Simulation summary

1. CrSb2 in Fdd2, #43: DFT (PBE) V/N 23.1 Å³ per atom; vs observed: CrSb2 (Pnnm): volume 22.59 Å³/atom (diffraction)
2. LiCu2 in P6/mmm: DFT (PBE) V/N 12.7 Å³ per atom
3. HfZr3O8 in C2/m, at 4 GPa: DFT-LDA V/N 10.3 Å³ per atom
4. 4H-Ag, relaxed from P63/mmc: PET-OMAD-S (machine-learned potential) V/N 16.6 Å³ per atom; vs observed: volume 18.04 Å³/atom (diffraction)
5. NbMoCN in C2, #5, biaxially strained by -2% in the (001) plane: rSCAN V/N 10.3 Å³ per atom
6. rock-salt SrTe: PBEsol+D3 V/N 35.4 Å³ per atom
7. MoSSe in P-3m1, #164, P-3m1 atomic arrangement with 25% mixed pairs: GFN1-xTB (tight binding) (remark: doubtful: it relaxed to a cell whose proportions differ from the given one's by over 8%) V/N 19.0 Å³ per atom
8. CoMn in P-6m2: optB86b-vdW V/N 10.2 Å³ per atom
9. Ti3TaAl8 in Imm2, #44, biaxially strained by +1% in the (010) plane: EAM (force field) V/N 17.1 Å³ per atom
10. HgZnO2 in P3m1: MACE-MPA-0+D3(BJ) (machine-learned potential) V/N 14.7 Å³ per atom
11. CsNaF2 in R-3m, +1% biaxial strain in the (0001) plane: revPBE V/N 22.0 Å³ per atom
12. Ni4MgGe in P-6m2, #187: vdW-DF V/N 12.8 Å³ per atom
13. Al4P2AsSb in Pmm2, -2% uniaxial strain along [010]: DFT (PBEsol) V/N 22.8 Å³ per atom
14. K3YNi2O6 in Pnnm, #58: PBE+U V/N 18.7 Å³ per atom
15. cubic BaZrO3: DFT (PBEsol) V/N 14.6 Å³ per atom; vs observed: volume 14.73 Å³/atom (diffraction)
16. OsBC in P6_3mc, #186: DFT-LDA V/N 8.5 Å³ per atom
17. Sr2SnTiO6 in P4/mmm: MACE-MPA-0 (machine-learned potential) V/N 13.0 Å³ per atom
18. CsCrP2Se7 in C2, #5, +1% strain applied along the [100] axis: MACE-MPA-0 (machine-learned potential) V/N 31.4 Å³ per atom
19. HfZr2N3 in P-3m1, #164, biaxially strained by -1% in the (0001) plane: SevenNet-l3i5 (machine-learned potential) V/N 12.0 Å³ per atom
20. ordered Sc0.75Al0.25N in C2/m, #12, biaxially strained by -2.4% in the (001) plane: DFT (PBEsol) V/N 10.1 Å³ per atom
21. ScLaBiTiO6 in R3: DFT (PBEsol) V/N 12.5 Å³ per atom
22. hcp Cd in P6_3/mmc, #194: PET-OMat-S (machine-learned potential) (remark: doubtful: it relaxed to a cell whose proportions differ from the given one's by over 8%) V/N 22.7 Å³ per atom; vs observed: volume 21.59 Å³/atom (diffraction)
23. Ni3Al in Fm-3m, #225, at p = 12 GPa: DFT (PBEsol) V/N 10.4 Å³ per atom
24. Cd2SnMgO4 in P4mm, #99: r2SCAN meta-GGA V/N 14.4 Å³ per atom